First-principles data

Calculations on Ag2SrSnTe4 (I222) with hybrid DFT (HSE06) yield a calculated band gap of 0.07 eV.

Calculations on RaAlSiH (P3m1) with r2SCANh yield a calculated band gap of 1.40 eV.

Calculations on cadmium carbonate (Pnma) with hybrid DFT (HSE06) yield a calculated band gap of 4.16 eV.

With hybrid DFT (HSE06), we obtain for Cs3Au3SbAs (R-3m) a calculated band gap of 1.77 eV.

With DFT (r2SCAN), we obtain for ordered Rb0.5Na0.5ScO2 (C2/m) a calculated band gap of 4.08 eV.

Calculations on PtSnTe (Pca21) with hybrid DFT (HSE06) yield a calculated band gap of 0.18 eV.

Calculations on cadmium metaborate (Ama2) with DD-r2SCANH with spin-orbit coupling yield a calculated band gap of 6.84 eV.

Calculations on Cs2AsF5 (Cmcm) with hybrid DFT (HSE06) yield a calculated band gap of 6.53 eV.

With hybrid DFT (HSE06), we obtain for barium thioaluminate (I-4) a calculated band gap of 5.03 eV. Experimentally, BaAl2S4 (cubic, Pa-3) has a band gap of 4.1 eV.

With DFT (r2SCAN), we obtain for Th3Be2Si2C (R-3m) a calculated band gap of 0.00 eV.

With DFT (r2SCAN), we obtain for RbNa3SiO4 (C2/c) a calculated band gap of 4.17 eV.

Calculations on Mg3CoO4 (Pm-3m) with DFT (r2SCAN) yield a calculated band gap of 1.22 eV.

With G0W0 with spin-orbit coupling, we obtain for BaPb2Cl6 (P-3m1) a calculated band gap of 4.91 eV.

Calculations on manganese dihydride (P-3m1) with r2SCAN+rVV10 yield a calculated band gap of 0.00 eV.

Calculations on ScGa(BO3)2 (R-3) with DFT (PBE) yield a calculated band gap of 4.34 eV.

With DFT (r2SCAN), we obtain for K3NCl6 (C2/m) a calculated band gap of 2.98 eV.

With hybrid DFT (HSE06), we obtain for Hg3Te2Br2 (I213) a calculated band gap of 2.66 eV. In the lab, it shows a band gap of 2.5 eV.

With r2SCAN+rVV10, we obtain for LuBi2O4Cl (P4/mmm) a calculated band gap of 1.75 eV.

With r2SCAN+rVV10, we obtain for H30Si14C6O25 (P321) a calculated band gap of 6.54 eV.

Calculations on TlIr2Te2Cl3 (Cmcm) with hybrid DFT (HSE06) yield a calculated band gap of 1.75 eV.

Calculations on PaNTe (Pmmn) with hybrid DFT (HSE06) yield a calculated band gap of 0.57 eV.

With optB86b-vdW, we obtain for lead monoxide (Aem2) a calculated band gap of 1.72 eV. Measurements on PbO (phase not stated) find a band gap of 1.9 eV (298 K).

Calculations on Tl2SbAsO6 (P-31c) with hybrid DFT (HSE06) yield a calculated band gap of 3.55 eV.

Calculations on CdAl2SeS3 (P1) with hybrid DFT (HSE06) yield a calculated band gap of 3.59 eV.

With r2SCAN+rVV10, we obtain for yttrium sesquiselenide (Fddd) a calculated band gap of 1.64 eV.

With DFT (r2SCAN), we obtain for Cs2AgCuO2 (Fmmm) a calculated band gap of 1.49 eV.

Calculations on NbFe4P2 (P42/mnm) with DFT (r2SCAN) yield a calculated band gap of 0.00 eV.

With HSE06+D3, we obtain for AgI (Fm-3m) a calculated band gap of 1.64 eV. In experiments on AgI (wurtzite, P63mc), the band gap is 2.8 eV (300 K).

With hybrid DFT (HSE06), we obtain for Hg2As3I (C2/c) a calculated band gap of 1.37 eV.

With r2SCAN+U, we obtain for sodium hexafluoronickelate(III) (P21/m) a calculated band gap of 1.78 eV.

Calculations on CrNiRh (P4mm) with DFT (r2SCAN) yield a calculated band gap of 0.00 eV.

Calculations on NaZnN (Pmn21) with r2SCANh yield a calculated band gap of 0.25 eV.